{"compound": "CdPbSSe", "space_group": "P3m1, trigonal", "system": "lattice parameters set to PbHgSSe values", "method": "r2SCAN", "nearest-neighbor distance averaged over all atoms [Å]": 2.637, "⟨d⟩ from the Cd site to its 4 NNs [Å]": 2.649}
{"compound": "Au2CaGa3", "space_group": "P6/mmm, hexagonal", "method": "r2SCAN", "average DOS within approximately ±0.2 eV of the Fermi level [states/eV per atom]": 0.280, "free-carrier plasma energy averaged over all directions [eV]": 6.780, "in-plane Drude plasma frequency [eV]": 6.609, "c-axis Drude plasma frequency [eV]": 7.110, "product of resistivity and electron mean free path, averaged over directions [10⁻¹⁶ Ω m²]": 12.14, "ρ0λ within the basal plane [10⁻¹⁶ Ω m²]": 12.11}
{"compound": "TiTaGe2As2", "space_group": "P4mm", "method": "LDA", "average DOS within approximately ±0.4 eV of the Fermi level [states/eV per atom]": 0.281}
{"compound": "BiInO2Sc", "space_group": "I4mm, tetragonal", "system": "under biaxial strain of -2.4% in the (001) plane", "method": "r2SCAN", "remark": "without LO-TO splitting", "highest-frequency Γ mode without LO–TO splitting [cm-1]": 597}
{"compound": "ordered AlP0.6As0.4", "space_group": "Imm2, orthorhombic", "method": "PET-MAD-S 1.6+D3(BJ) (machine-learned potential)", "G_VRH [GPa]": 44.89, "VRH Young's modulus [GPa]": 112.7, "Poisson's ratio (Hill)": 0.256, "empirically estimated Vickers hardness [GPa]": 6.778, "polycrystalline P-wave velocity [km/s]": 6.788, "polycrystalline transverse sound velocity [km/s]": 3.890}
{"compound": "Mg2AsP3", "space_group": "C2", "method": "PBEsol", "remark": "without LO-TO splitting", "highest-frequency Γ mode without LO–TO splitting [cm-1]": 426}
{"compound": "AgInPdPt", "space_group": "Pmmm, orthorhombic", "method": "MACE-MPA-0 (machine-learned potential)", "ΔHf [eV/atom]": -0.34}
{"compound": "HfSi", "space_group": "Cmcm, orthorhombic", "method": "r2SCAN", "mass per unit volume [g/cc]": 10.17, "nearest-neighbor distance averaged over all atoms [Å]": 2.558, "length of lattice vector a [Å]": 3.697, "b lattice parameter [Å]": 9.797, "unit-cell parameter c [Å]": 3.726, "⟨d⟩ from the Hf site to its 7 NNs [Å]": 2.753, "measured": "HfSi (FeB type, Pnma): density 10.27 g/cm³"}
{"compound": "Cs2SrMnBr6", "space_group": "P-3m1", "method": "PBEsol", "C44 [GPa]": 3.27, "largest local spin magnetic moment μ_spin [Bohr magnetons]": 4.475, "Poisson's ratio (Hill)": 0.258, "polycrystalline P-wave velocity [km/s]": 2.046, "polycrystalline transverse sound velocity [km/s]": 1.169, "elastic-constant Debye temperature TD [K]": 116.4}
{"compound": "Ba2PbS3", "space_group": "P-3m1, trigonal", "method": "HSE06", "remark": "doubtful", "hole conductivity effective mass (directional harmonic mean) [m₀]": 0.543}
{"compound": "MnScAlS2Se2", "space_group": "P1", "method": "LDA", "remark": "doubtful", "hole conductivity effective mass (directional harmonic mean) [m₀]": 2.013}
{"compound": "Cl2K", "space_group": "I4/mmm, tetragonal", "method": "mBEEF", "volume [Å³ per atom]": 34.1}
{"compound": "C2CdN4Sr", "space_group": "R-3m, rhombohedral", "system": "1:1 superlattice", "method": "r2SCAN", "remark": "doubtful", "hole conductivity effective mass (directional harmonic mean) [m₀]": 0.967}
{"compound": "Sc4PAs3", "space_group": "Cmmm", "method": "r2SCAN+SOC", "average DOS within approximately ±0.2 eV of the Fermi level [states/eV per atom]": 0.105}
{"compound": "BeS3Zn2", "space_group": "Imm2, orthorhombic", "method": "LDA", "remark": "doubtful", "me* [m₀]": 0.42}
{"compound": "C40 CrSi2", "method": "r2SCAN", "G_VRH [GPa]": 176.5, "VRH Young's modulus [GPa]": 417.5, "C11 [GPa]": 454.4, "C12 [GPa]": 74.44, "C13 [GPa]": 115.2, "measured": "shear modulus 147 GPa, Young's modulus 347 GPa, C11 372.2 GPa (single crystal), C12 45.3 GPa (single crystal), C13 82.6 GPa (single crystal)"}
{"compound": "C15 TaV2", "system": "-1% uniaxial deformation along [110]", "method": "HSE06", "volume [Å³ per atom]": 14.8, "measured": "unstrained TaV2 (Fd-3m): volume 15.29 Å³/atom (diffraction)"}
{"compound": "fluorite-type AuIn2", "system": "-0.75% uniaxial deformation along [110]", "method": "optB88-vdW", "average DOS within approximately ±0.2 eV of the Fermi level [states/eV per atom]": 0.348, "mean carrier speed at the Fermi energy [10⁵ m/s]": 11.93, "ΔE vs. the undeformed cell [meV/atom]": 0.233, "σ_uniaxial (tensile > 0) [GPa]": -0.400}
{"compound": "Ca2AuO2I", "space_group": "R-3m", "method": "PBEsol", "bulk modulus K [GPa]": 58}
{"compound": "Zn2STe", "space_group": "P3m1", "system": "+3% uniaxial strain along [11-20]", "method": "r2SCAN", "lowest zone-center optical phonon frequency (negative if imaginary) [cm-1]": 36.41}
{"compound": "PtSSe", "space_group": "P3m1, trigonal", "method": "optB88-vdW", "volume [Å³ per atom]": 20.3}
{"compound": "AsCsSTe", "space_group": "R3m, rhombohedral", "method": "HSE06", "me* [m₀]": 0.16}
{"compound": "In2Rh", "space_group": "I4/mcm, tetragonal", "method": "PBEsol+DMFT", "maximum dynamically screened moment of a d shell in the paramagnetic state [Bohr magnetons]": 0.056, "largest equal-time local magnetic moment of any d shell [Bohr magnetons]": 1.141, "quasiparticle mass renormalisation": 1.054}
{"compound": "Nb3Ni2PdTi6", "space_group": "Cmmm, orthorhombic", "method": "HSEsol", "calculated energy band gap [eV]": 0.00}
{"compound": "AlSiYZn2", "space_group": "Imm2, orthorhombic", "method": "optB86b-vdW", "volume [Å³ per atom]": 17.6}
{"compound": "Al2GaP2Sb", "space_group": "I-4m2, tetragonal", "method": "SCAN", "ΔHf [eV/atom]": -0.41}
{"compound": "KTlS", "space_group": "P3m1", "system": "on the lattice of RbTlS", "method": "HSE06", "calculated minimum direct band gap [eV]": 2.230}
{"compound": "Ba2NbO6Tl", "space_group": "Fm-3m, cubic", "method": "r2SCAN", "remark": "doubtful", "hole conductivity effective mass (directional harmonic mean) [m₀]": 0.665}
{"compound": "AgAlS2", "space_group": "P3m1", "system": "+2.25% shear strain between [0001] and [11-20]", "method": "HSE06", "calculated minimum direct band gap [eV]": 2.943, "ΔE vs. the undeformed cell [meV/atom]": 0.643, "τ [GPa]": 0.495, "measured": "unstrained AgAlS2 (I-42d): band gap 3.13 eV (single crystal, room-temperature gap)"}
{"compound": "K2SnBr4", "space_group": "C2/m", "method": "rev-vdW-DF2", "remark": "doubtful: it relaxed to a cell whose proportions differ from the given one's by over 8%", "hole conductivity effective mass (directional harmonic mean) [m₀]": 1.252, "G_VRH [GPa]": 7.21, "VRH Young's modulus [GPa]": 18.72, "Poisson's ratio (Hill)": 0.299, "polycrystalline P-wave velocity [km/s]": 2.671}
{"compound": "Ta2PtPd", "space_group": "Cmmm", "system": "+1% biaxial strain in the (001) plane", "method": "HSEsol", "average DOS within approximately ±0.2 eV of the Fermi level [states/eV per atom]": 0.468, "mean carrier speed at the Fermi energy [10⁵ m/s]": 6.739, "mean in-plane stress σ∥ (positive = tensile) [GPa]": 5.529}
{"compound": "CsRbTeZn", "space_group": "F-43m, cubic", "method": "revM11", "calculated energy band gap [eV]": 6.60}